formula	space group	theory	volume per atom [Å³/atom]	experimental value
BeH2	C222, #21	HSE06	7.7	BeH2 (Ibam): volume = 8.09 Å³/atom (diffraction)
KAlTe2	I4/mcm	r2SCAN	32.7	-